First-principles data

formula  symmetry  case  theory  result  measured
B3 MgO  -  -  DFT (PBEsol)  average volume per atom 12 A^3/atom  MgO (Fm-3m): volume 9.33 Å³/atom (diffraction)
zinc-blende AlAs  F4̄3m  neutral As_{Al}, Al-rich limit, 54-atom supercell  DFT (PBE)  E_form 3.1 eV  -